{"compound": "antimony in iridium at 800°C", "method": "PBEsol", "binding energy of the vacancy–solute complex [eV]": 0.683, "solute-induced relaxation volume [Å³]": 5.04, "attempt frequency ν_0 [THz]": 2.22}
{"compound": "BaCaSiSeS3", "space_group": "Pnma", "method": "an estimate of Eu²⁺'s light (r²SCAN+U ΔSCF and a learned potential's force constants)", "estimated ΔE_Stokes(Eu²⁺) [eV]": 0.32, "est. emission FWHM (Eu²⁺, 300 K) [meV]": 220}
{"compound": "Dy6Ni16Ga7", "space_group": "Fm-3m", "method": "r2SCAN", "cell volume per atom [Å³ per atom]": 14.6}
{"compound": "NiBe3Al2", "space_group": "R-3m", "method": "r2SCAN", "magnetic moment [μB per atom]": 0.00}
{"compound": "rock-salt LaO(111) slab", "space_group": "Fm-3m", "method": "r²SCAN+rVV10", "surface energy σ [J/m2]": 1.40}
{"compound": "BaAu2", "space_group": "P6/mmm", "method": "r2SCAN", "cell volume per atom [Å³ per atom]": 28.4, "measured": "volume = 27.44 Å³/atom (diffraction)"}
{"compound": "pyrite-type MgF2", "method": "r2SCAN", "cell volume per atom [Å³ per atom]": 10.0, "measured": "MgF2 (P42/mnm): volume = 10.88 Å³/atom (diffraction)"}
{"compound": "TmBO3", "space_group": "Cmcm", "method": "a learned potential, on slabs that it relaxed and DFT didn't", "⟨γ⟩_Wulff (MLIP-relaxed slabs, not DFT-relaxed) [J/m2]": 1.09, "percentage area of the dominant form in the equilibrium habit, from slabs optimised with a machine-learned interatomic potential and not DFT [%]": 43, "Wulff shape flatness (MLIP-relaxed slabs, no DFT relaxation)": 1.02, "elongation of the Wulff polyhedron based on surface slabs relaxed by a machine-learned force field instead of DFT": 1.85, "Wulff shape sphericity (MLIP-relaxed slabs, no DFT relaxation)": 0.87}
{"compound": "Y2Ni2Sn", "space_group": "Immm", "system": "interstitial hydrogen atom", "method": "r2SCAN", "H binding energy (one added atom) [eV]": 0.54, "ΔV_rel(H_i) [Å³]": 3.1, "change in the cell's net magnetic moment due to a single hydrogen interstitial [Bohr magnetons]": 0.00}
{"compound": "Cu2O doped to 10^17.41 cm⁻³ with potassium, grown at 490 °C in 10^0 bar of hydrogen with the anion chemical potential a fraction 1 of the way from the anion-poor to the anion-rich limit, and subsequently annealed at 490 °C", "method": "VASP (PBEsol with hybrid band edges)", "remark": "hydrogen from H2 or its compound with the anion, whichever gives it the lower chemical potential", "acceptor ionization energy [eV]": 0.145}
{"compound": "AcCuPb", "space_group": "P63/mmc", "system": "(10-12) surface", "method": "r2SCAN", "remark": "on (10−12), nearest to Cu", "final-state energy for CH4 dissociation onto adjacent sites (r2SCAN) [eV]": -0.22}
{"compound": "HgCd2F6", "space_group": "P-3m1", "method": "HSE06", "calculated direct band gap [eV]": 3.97}
{"compound": "Nb5Si3", "space_group": "P63/mcm", "method": "two-component LDA", "defect-free positron lifetime τ_bulk [ps]": 155}
{"compound": "Y2NiRh(110) slab", "space_group": "Fm-3m", "system": "spin polarisation off", "method": "r2SCAN", "WF [eV]": 3.38}
{"compound": "spinel HgAl2S4", "system": "interstitial hydrogen atom", "method": "HSE06", "acceptor transition level of the defect above the valence band maximum (HSE06) [eV]": 2.37}
{"compound": "Hg4OF6", "space_group": "P6_3mc", "method": "r2SCAN", "ΔH_f [eV per atom]": -1.40}